We ran r2SCAN meta-GGA on monoclinic CuInMg₂Se₄ in Cm and found that its crystal density is 4.43 g cm⁻³, its decomposition energy ΔE_d (compound minus competing phases) is 34 meV atom⁻¹ and its energy of cohesion is 3.46 eV per atom.
When defect chalcopyrite CdGa₂Te₄ (reaction: release_Te) is calculated with the RPA on a reaction (on r²SCAN's orbitals), the RPA energy change for loss of Te as the solid element is 0.50 eV per Te atom.
When hexagonal Si₆Ta₃V₇ in P6̄2m is calculated with r2SCAN meta-GGA, the magnetic moment per atom is 0.20 μB/atom.
When tetragonal MoPd₈ in I4/mmm is calculated with r2SCAN meta-GGA, the formation enthalpy is -0.09 eV per atom.
We ran r²SCAN+DMFT at 600 K with a fixed double counting on Fe6Ge5 in C2/m and found that its DMFT magnetic-ion character of the band-edge states (lesser of the two edge values, 0 if there is no gap or a broad band defines it) is 0.00 %.
When the (01-12) surface of Ca2MnF6 in P-3m1 is calculated with r2SCAN meta-GGA, the surface energy per unit area is 0.55 J m⁻².
When the (112) surface of Ca2Zn7Al in P-4m2 is calculated with DFT (PBEsol), the vacuum work function is 3.84 eV.
We ran r2SCAN meta-GGA on rhombohedral Co₉ThZr₂ in R3̄m and found that its formation enthalpy is -0.14 eV per atom.
When BaGeN2 in Cmce is calculated with r2SCAN meta-GGA, the crystal density is 5.96 g cm⁻³, the decomposition energy ΔE_d (compound minus competing phases) is -85 meV atom⁻¹ and the energy of cohesion is 4.56 eV per atom.
When hexagonal O₉Sb₂Si₃ in P6₃/m is calculated with r²SCAN+rVV10, the magnetic moment per atom is 0.00 μB/atom.
When a tetragonal In₂P₄SnZn(101) slab in I4̄ is calculated with r2SCAN meta-GGA, the surface energy per unit area is 0.89 J m⁻².
Experiment gives InMnNi2 (Fm-3m) a formation enthalpy of -97.99 kJ/mol (298 K, direct reaction calorimetry). When L21 InMnNi₂ is calculated with r2SCAN meta-GGA, the formation enthalpy is -0.21 eV per atom.